DFT results

crystal & symmetry & case & functional & result & measured \\
\hline
orthorhombic ScZrGa$_2$ & Pmmm & biaxial ε$_∥$ = -1%, (001) plane & PBEsol & lattice parameter along the a axis 3.013 angstrom; lattice parameter b 3.886 angstrom; lattice parameter c 6.125 angstrom; mass density 6.381 g/cm^3; mean NN distance 2.891 angstrom; shortest Sc nearest-neighbour distance 2.885 angstrom & - \\
orthorhombic titanium orthosilicate & Cmmm & biaxial ε$_∥$ = -3%, (001) plane & LDA & lattice parameter along the a axis 6.008 angstrom; lattice parameter b 6.055 angstrom; lattice parameter c 2.826 angstrom; mass density 4.521 g/cm^3; mean NN distance 1.786 angstrom; shortest Si nearest-neighbour distance 1.736 angstrom & - \\
orthorhombic Ta$_2$NbN$_3$ & Ima2 & - & LDA & lattice parameter along the a axis 5.750 angstrom; lattice parameter b 8.930 angstrom; lattice parameter c 5.158 angstrom; mass density 12.46 g/cm^3; mean NN distance 2.062 angstrom & - \\
rhombohedral Ga$_2$PSb & R3m & at a pressure of 2 GPa & PBEsol & lattice parameter along the a axis 4.041 angstrom; lattice parameter c 19.92 angstrom; mass density 5.166 g/cm^3; mean NN distance 2.408 angstrom; average Ga-site bond length (4 nearest neighbors) 2.484 angstrom & - \\
chalcopyrite ZnSnP2 & I-42d & +3% uniaxial strain along [001] & PBEsol & lattice parameter along the a axis 5.569 angstrom; lattice parameter c 11.62 angstrom; mass density 4.534 g/cm^3; mean NN distance 2.411 angstrom; shortest Sn nearest-neighbour distance 2.527 angstrom; largest Sn–ligand distance in the first coordination shell 2.527 angstrom & unstrained ZnSnP2 (chalcopyrite, I-42d): a = 5.65, c = 11.3 Å (298 K), density = 4.52 g/cm³ (298 K, X-ray) \\
tetragonal Fe$_5$B$_2$Si & I4/mcm & biaxial ε$_∥$ = -1.6%, (001) plane & PBE & lattice parameter along the a axis 5.419 angstrom; lattice parameter c 10.47 angstrom; mass density 7.104 g/cm^3; mean NN distance 2.088 angstrom; shortest Si nearest-neighbour distance 2.342 angstrom; largest Si–ligand distance in the first coordination shell 2.618 angstrom & unstrained Fe5B2Si (tetragonal Cr5B3 type, I4/mcm): a = 5.541, c = 10.339 Å (20 K, powder XRD) \\
tetragonal Mg$_4$CBr$_4$ & I4/mmm & at a pressure of 6 GPa & r2SCAN & lattice parameter along the a axis 4.629 angstrom; lattice parameter c 15.30 angstrom; mass density 4.344 g/cm^3; mean NN distance 2.506 angstrom; shortest Br nearest-neighbour distance 2.802 angstrom; largest Br–ligand distance in the first coordination shell 2.809 angstrom & - \\
rhombohedral Pb$_3$SiS$_8$ & R$\bar{3}$m & biaxial ε$_∥$ = +1.6%, (0001) plane & LDA & lattice parameter along the a axis 7.713 angstrom; lattice parameter c 16.60 angstrom; mass density 5.277 g/cm^3; mean NN distance 2.458 angstrom; shortest Pb nearest-neighbour distance 2.675 angstrom; largest Pb–ligand distance in the first coordination shell 2.687 angstrom & - \\
tetragonal Gd$_4$EuGeSi$_2$ & I4/mcm & - & PBE+U & lattice parameter along the a axis 7.725 angstrom; lattice parameter c 13.97 angstrom & - \\
monoclinic AgFeF$_4$ & P2$_1$/c & - & PBE+U & lattice parameter along the a axis 6.189 angstrom; lattice parameter b 5.131 angstrom; lattice parameter c 5.651 angstrom; β (conventional cell) 104.4 deg & - \\
tetragonal Al$_6$P$_5$As & P$\bar{4}$m2 & at a pressure of 3 GPa & PBEsol & lattice parameter along the a axis 3.851 angstrom; lattice parameter c 16.32 angstrom; mass density 2.687 g/cm^3; mean NN distance 2.353 angstrom; shortest P nearest-neighbour distance 2.348 angstrom; largest P–ligand distance in the first coordination shell 2.349 angstrom & - \\
tetragonal CaAl$_2$ZrO$_6$ & I$\bar{4}$2m & at a pressure of 5 GPa & PBEsol & lattice parameter along the a axis 5.087 angstrom; lattice parameter c 7.353 angstrom; mass density 4.908 g/cm^3; mean NN distance 1.936 angstrom & - \\